Computed values

At the RPBE level, the (112) Sn3NiSr surface (space group I4mm) shows a ΔE_ads of undissociated CO2 at the RPBE level of -0.42 eV.

At the r2SCAN level, a native N interstitial (N_{i}) in ordered In0.5Ga0.5N (space group Pmc21) (remark: may include the filling of a band) shows a binding energy for single-N insertion of -3.25 eV.

At the r²SCAN+rVV10 level, K2Ca2C3O9 (space group R3) shows an average volume per atom of 13 Å^3/atom. Experiment gives K2Ca2C3O9 (R3) a volume of 13.15 Å³/atom (293 K, diffraction).

At the r2SCAN level, copper cadmium germanium sulfide (space group I-42m) shows a formation energy E_f of the most favorable swap defect between two different elements of 0.38 eV.

According to r2SCAN, the P interstitial (P_{i}) in ordered NiGe0.125Si0.875 (space group P-1) (remark: with the framework broken) has a binding energy for single-P insertion of -2.59 eV.

At the r2SCAN level, PdNi15Mn4 (space group P4/mmm) shows an E_f of -0.1 eV per atom.

At the PBEsol level, murdochite-type MnNi6O8 shows a rigidity modulus of 72 GPa and a Young modulus of 191 GPa.

According to r2SCAN, the (20-21) Mg5Sr surface (space group P6/mmm) has a surface energy γ of 0.7 J m-2.